formula; space group; case; theory; remark; formation energy [eV atom⁻¹]; observed
Sc3HfCu8; R3m; -; PBE+rVV10L; doubtful: it includes the strain energy of another functional's geometry; -0.2; -
In₂GaAs₃; I4̄m2; -; DFT-PBEsol; -; -0.2; -
In₇P₅As₂; C2; C2 order with 48% unlike pairs; DFT-PBE; doubtful: it includes the strain energy of another functional's geometry; -0.3; -
NaBrF; I4/mmm; -; DFT-PBEsol; -; -1.8; -
Ag₂MnCrF₇; Imma; -; PBE+U; -; -2.4; -
RuPdGe₂; P2₁; -; DFT-r2SCAN; doubtful: it includes the strain energy of another functional's geometry; -0.3; -
Ca₂LuTaO₆; P4/mmm; -; rev-vdW-DF2; doubtful: it includes the strain energy of another functional's geometry; -3.2; -
Ba₂ZrPbO₆; Fm3̄m; -; DFT-r2SCAN; -; -2.8; -
gallium selenide (GaSe); -; atomically thin sheet; PET-OMAD-S (machine-learned potential); -; -0.5; -
jadeite (NaAlSi₂O₆); -; -; DFT (LDA); doubtful: it includes the strain energy of another functional's geometry; -3.1; formation enthalpy -3032.8 kJ/mol, or -3.1433 eV/atom (jadeite, 298 K)
ordered CoGe₀.₄Si₀.₆; C2/m; -; DFT-PBE; doubtful: it includes the strain energy of another functional's geometry; -0.2; -
Rb₂CdHfSe₄; P6̄m2; -; DFT (LDA); doubtful: it includes the strain energy of another functional's geometry; -0.7; -
cubic BTO; -; started as Pmmm; r²SCAN+rVV10; -; -3.5; BaTiO3 (P4mm): formation enthalpy -394.8 kcal/mol
wurtzite boron nitride; -; -; vdW-DF-cx; doubtful: it includes the strain energy of another functional's geometry; -1.4; formation enthalpy -263.2 kJ/mol (powder, 298.15 K, fluorine bomb calorimetry)
Gd₄NiGa₁₂; Im3̄m; -; PBE+U; -; -0.6; -
InGaBAs₃; P3m1; -; SevenNet-0 (machine-learned potential); -; 0.0; -